As measured, unstrained Bi2 Te3 (R-3m) has a volume of 33.87 Å³/atom (diffraction). Within PBE+D3(BJ), Bi2 Te3 in R-3m (+2% equibiaxial strain in (0001)) is found to have a mean atomic volume of 34.0 Å3/atom.

Hf5ZrN6 in C2/m (-3% biaxial strain in the (001) plane, other dimensions held) was studied in PBEsol, where its ⟨d_NN⟩ equals 2.188 Å, its shortest Zr–X distance (X in the first shell) equals 2.235 Å and its distance from Zr to its farthest first-shell neighbor equals 2.239 Å.

Within PET-OMat-S (machine-learned potential), Al2PSb in R3m (-1% biaxial strain in the (0001) plane) is found to have a mean atomic volume of 24.9 Å3/atom.

Within PBE, In1 S2 Ta1 in P-6m2 is found to have a cell parameter a of 3.333 Å, a unit cell dimension c of 8.936 Å, a volumetric mass density of 6.950 g cm⁻³ and a ⟨d_NN⟩ of 2.585 Å.

kyanite (Al2SiO5) (+1% [001] uniaxial strain) was studied in PBE, where its effective mass of electrons equals 0.40 m_e.

YInN2 in R-3m was studied in PET-MAD-S 1.6 (machine-learned potential), where its Hill-averaged shear modulus G_H equals 84.66 GPa, its E_Hill equals 220.4 GPa, its elastic modulus C11 equals 334.8 GPa, its elastic modulus C12 equals 121.2 GPa, its elastic modulus C13 equals 105.9 GPa and its elastic modulus C33 equals 330.1 GPa.

Within PBE, Ge1 Si2 in C2/m is found to have a mean atomic volume of 21.4 Å3/atom.

Within HSE06@PBE, Al1 B1 N2 in P-3m1 (under 6 GPa) is found to have a theoretical band gap E_g of 2.70 eV.

Within SevenNet-0 (machine-learned potential), Co1 Ni1 Si2 Zr1 in I-4m2 (remark: without LO-TO splitting) is found to have a highest Γ-point phonon frequency of 471 cm^-1.

Within PBEsol, C1 N3 Nb2 Ta2 in Cmmm is found to have a volumetric mass density of 11.72 g cm⁻³, a ⟨d_NN⟩ of 2.173 Å, a cell parameter a of 6.238 Å, a unit cell dimension b of 8.794 Å, a unit cell dimension c of 3.108 Å and an average nearest-neighbor distance at the 6-coordinate Ta site of 2.201 Å.

Within PET-MAD-S 1.6 (machine-learned potential), Cd1 Mg2 O4 Zn1 in P4/mmm (under 12 GPa) is found to have a softest optical mode frequency at q = 0 (negative if unstable) of 123.0 cm^-1.

ordered Si0.5Ge0.5 in Pmma was studied in PET-OMAD-S (machine-learned potential), where its enthalpy of formation equals 0.01 eV/atom.

Within optB86b-vdW, Ge2 Ni1 Pd1 in Pmn21 is found to have a DOS near E_F (about ±0.2 eV) of 0.290 states/eV per atom.

ordered Sn0.3125Ge0.0625Si0.625 in P2 was studied in PET-MAD-S 1.6 (machine-learned potential), where its elastic Debye temperature θ_D equals 352.0 K.

Within PET-MAD-S 1.6 (machine-learned potential), tetragonal WO3 in P4/nmm (+2% [110] uniaxial strain) is found to have a softest optical mode frequency at q = 0 (negative if unstable) of -240.9 cm^-1.

Within GW (G0W0@PBE), Mg1 S1 Se1 Zn1 in P3m1 (+3% equibiaxial strain in (0001)) is found to have a theoretical minimum vertical band gap of 2.664 eV.

Within PBEsol, tetragonal BaTiO3 in P4mm (+2.4% [110] uniaxial strain) is found to have a strain averaged over the two transverse directions of -0.753 %.

Experiment gives MgTiO3 (R-3) a band gap of 3.7 eV (geikielite). geikielite (MgTiO3) in R-3 was studied in HSEsol, where its theoretical minimum vertical band gap equals 5.317 eV.

Mo3 Nb1 W2 in Cmm2 (+3% equibiaxial strain in (010)) was studied in r2SCAN, where its mean atomic volume equals 16.6 Å3/atom.

When unstrained FeB (Pnma) is measured, the saturation moment per atom is 0.549 μB (powder, magnetometry). Within PBE, β-FeB in Pnma (-1.2% equibiaxial strain in (100)) is found to have a net spin moment of 0.58 Bohr magnetons per atom.

A sheet of WMoSe4 was studied in HSE06, where its CBM depth below vacuum equals 3.51 eV.

Within PBEsol, Tl3SbS3 in R3m (+1.5% uniaxial strain along [11-20]) is found to have a softest optical mode frequency at q = 0 (negative if unstable) of 31.03 cm^-1.

Within PET-MAD-S 1.6 (machine-learned potential), O3 Tc1 in Pm-3m is found to have a longitudinal acoustic velocity (polycrystalline average) of 9.217 km/s, a polycrystalline transverse sound velocity of 5.218 km/s and an elastic Debye temperature θ_D of 734.8 K.

Hf1 O4 Sn1 in Cmmm (-2.25% equibiaxial strain in (001)) was studied in PW91, where its theoretical minimum vertical band gap equals 2.535 eV.

Within PBEsol, CoNi3GeSi3 in Pm is found to have a cell parameter a of 5.196 Å, a unit cell dimension b of 3.257 Å, a unit cell dimension c of 5.686 Å, a volumetric mass density of 6.763 g cm⁻³, a ⟨d_NN⟩ of 2.272 Å and a cell angle beta (conventional cell) of 90.10 degrees.

Cd2 Mn1 Te3 in Cm (+2% [010] uniaxial strain) was studied in LDA, where its theoretical band gap E_g equals 1.14 eV.

Within MACE-MPA-0 (machine-learned potential), Co3 Ru1 Si8 in C2/m (under 3 GPa) is found to have a mean atomic volume of 13.3 Å3/atom.

Within LDA, C3 Nb1 Si2 in P3m1 is found to have a mean atomic volume of 11.3 Å3/atom.

Hg2STe in P3m1 (+1% uniaxial strain along [0001]) was studied in PBEsol (remark: without LO-TO splitting), where its highest Γ-point phonon frequency equals 237 cm^-1.

Al5 Co2 Ir1 Mn1 Pt1 in Pm was studied in PET-OMat-S (machine-learned potential), where its enthalpy of formation equals -0.67 eV/atom.

ordered In0.5Al0.5P in Pmn21 was studied in PBE, where its mean atomic volume equals 23.5 Å3/atom.

Experiment gives AlP (F-43m) a smallest direct gap of 3.6 eV (298 K, at zone centre). wurtzite AlP was studied in GW (G0W0@PBE), where its theoretical minimum vertical band gap equals 3.233 eV.